crystal, symmetry, theory, volume per atom [Å^3/atom], measured
chalcopyrite ZnSnAs₂, "I-42d, no. 122", r2SCAN, 25, volume 25.04 Å³/atom (diffraction)
CsSrGaCl6, P312, MACE-MPA-0+D3(BJ) (machine-learned potential), 35, -
FrRb₂Ag₃P₂ (francium rubidium silver phosphide), "R-3m, no. 166", r2SCAN, 30, -
hcp Cu, "P6₃/mmc, no. 194", TM, 11, Cu (Fm-3m): volume 11.83 Å³/atom (diffraction)
SnHg2ZnTe4, P-4m2, HSE06, 36, -
Au₂HgSiTe₄, "I-42m, no. 121", PBEsol, 30, -
Ba2OsO6, P-3m1, PBEsol, 14, -
Nb2Sn, Fmmm, r2SCAN, 19, -
Hf₆Nb₂WIn₃ intermetallic, "Cmmm, no. 65", PET-OMat-S (machine-learned potential), 21, -
MgSc₂Se₄ (magnesium scandium selenide), "I-42m, no. 121", MACE-MPA-0+D3(BJ) (machine-learned potential), 28, -
ordered GeS₀.₂₅Se₀.₂₅Te₀.₅, "R3m, no. 160", HSE12s, 25, -
ordered Cd₀.₇₅Hg₀.₂₅S₀.₇₅Te₀.₂₅, "Pmm2, no. 25", Stillinger-Weber (force field), 27, -